Calculated properties

Crystal  Symmetry  System  Theory  Remark  Result  expt.
MgZnO<sub>2</sub>  Pmc2<sub>1</sub>, no. 26  +3% shear strain between [001] and [100]  DFT-PBEsol  -  mean distance to the nearest neighbour 1.967 Å; shortest distance from O to its first shell of neighbours 1.960 Å; longest distance from O to its first shell of neighbours 1.988 Å  -
Ga2SeS  -  sheet, +2% biaxial strain in its plane  HSE03  doubtful  electron affinity 3.9 eV  -
tungsten diselenide  -  free-standing 2D crystal, +1% biaxial strain in its plane  DFT (r2SCAN)  -  ionization energy 5.4 eV  -
tetradymite-type Sb<sub>2</sub>SeTe<sub>2</sub>  R-3m, no. 166  -1.6% biaxial strain in the (0001) plane  PET-OMAD-S+D3(BJ) (machine-learned potential)  -  volume 28 Å³/atom  unstrained Sb2SeTe2 (R-3m): volume = 30.32 Å³/atom (302 K, diffraction)
MoReSe4  P-6m2  -  rev-vdW-DF2  -  density of states within about 0.2 eV of the Fermi level 0.553 states/eV per atom  -
Cs<sub>2</sub>CuAsBr<sub>6</sub>  Fm-3m, no. 225  -  hybrid DFT (HSE06)  -  calculated band gap 1.1 eV  -
Sc<sub>3</sub>TaO<sub>7</sub>  C222<sub>1</sub>, no. 20  -0.8% biaxial strain in the (010) plane  DFT-PBE  -  mean electron mass 1.68 m_e  -
BaSrSn6  Fm-3m  -  PET-MAD-S 1.6 (machine-learned potential)  -  longitudinal speed of sound in a polycrystal 3.188 km/s; transverse speed of sound in a polycrystal 1.711 km/s; elastic Debye temperature 183.6 K  -